SevenNet-0 (machine-learned potential) run on La2AgAs2O (C2/m, monoclinic) (remark: doubtful: it relaxed to a cell whose proportions differ from the given one's by over 8%) finished: V/N = 23 Å³/atom
MS-PBEl run on Pd3Sb (Pm-3m, cubic) finished: V/N = 16 Å³/atom
rigid-ion Morse (force field) run on SnGeO4 (Cmmm), -1.2% biaxial strain in the (100) plane finished: V/N = 10 Å³/atom
PET-OMAD-S (machine-learned potential) run on ordered AlP0.8As0.2 (R-3m, rhombohedral) finished: V/N = 16 Å³/atom
DFT (r2SCAN) run on V4CuNi3 (Fmm2, orthorhombic), +0.75% (001) biaxial strain finished: V/N = 12 Å³/atom
HSE06+D3(BJ) run on C4H5F2NO2 (P21/c, monoclinic) finished: V/N = 9 Å³/atom; vs lab value: volume = 9.49 Å³/atom (293 K, diffraction)
SevenNet-l3i5 (machine-learned potential) run on In3GaAl2As6 (Cm), +1.2% biaxial strain in the (001) plane finished: V/N = 27 Å³/atom
DFT (r2SCAN) run on stannite Cu2HgSnSe4 (I-42m, tetragonal), +2% (001) biaxial strain finished: V/N = 25 Å³/atom; vs lab value: unstrained Cu2HgSnSe4 (I-42m): volume = 24.25 Å³/atom (diffraction)
r²SCAN+rVV10 run on NbMoCo (Cm) finished: V/N = 15 Å³/atom
r²SCAN+SOC run on C54 TiGe2 (Fddd), -0.5% biaxial strain in the (010) plane finished: V/N = 16 Å³/atom; vs lab value: unstrained TiGe2 (Fddd): volume = 15.97 Å³/atom (diffraction)
mBEEF run on TeO2Br2 (P4/mmm) finished: V/N = 24 Å³/atom
MACE-MPA-0+D3(BJ) (machine-learned potential) run on kesterite Cu2ZnSnS4 finished: V/N = 20 Å³/atom; vs lab value: volume = 20.02 Å³/atom (293 K, diffraction)